rVV10 run on skippenite (Bi2Se2Te) (space group R-3m), +3.6% shear strain between [1-100] and [11-20] finished: lowest optical phonon at the zone centre (negative if imaginary) = 39.17 cm⁻¹
QSGW run on SrMg2TeO6 (space group R-3) finished: calculated band gap = 6.96 eV
HSE run on In2B3As3Sb2 (space group Imm2), at p = 16 GPa finished: calculated band gap = 0.00 eV
LDA run on Al3BN2P2 (space group P-4m2) finished: volume = 12.6 Å³/atom
PET-OMat-S+D3(BJ) (machine-learned potential) run on LiNbO2 (space group P63/mmc), -2% equibiaxial strain in (10-10) finished: volume = 9.2 Å³/atom [observed: unstrained LiNbO2 (P63/mmc): volume = 9.66 Å³/atom (diffraction)]
r²SCAN run on HfMoGe (space group Pnma), under uniaxial strain of +1% in the [010] direction finished: density of states within about 0.4 eV of the Fermi level = 0.413 states/eV per atom, energy relative to the unstrained cell = 0.752 meV/atom, uniaxial stress, positive in tension = 1.446 GPa
GGA-PBEsol run on InAlBP3 (space group Cm) finished: volume = 18.4 Å³/atom
r²SCAN run on NbRhCo4 (space group F-43m) (remark: doubtful) finished: longitudinal speed of sound in a polycrystal = 5.901 km/s, transverse speed of sound in a polycrystal = 2.964 km/s, elastic Debye temperature = 427.8 K
SevenNet-0 (machine-learned potential) run on CuGePTe (space group R3m) finished: lowest optical phonon at the zone centre (negative if imaginary) = 33.97 cm⁻¹
r2SCAN+rVV10 run on MoPtS2Te2 (space group P3m1) finished: density of states within about 0.2 eV of the Fermi level = 0.493 states/eV per atom, spin polarisation near the Fermi level = 61.49 %, largest spin moment on one atom = 2.003 μB
HSE12s run on SrSnHgO2Br2 (space group Cm) finished: calculated band gap = 3.14 eV
vdW-DF-cx run on 2H-MoTe2 (space group P63/mmc), under uniaxial strain of +2% in the [0001] direction finished: calculated smallest direct gap = 1.020 eV [observed: unstrained MoTe2 (P63/mmc): smallest direct gap = 1.03 eV (room-temperature photoluminescence)]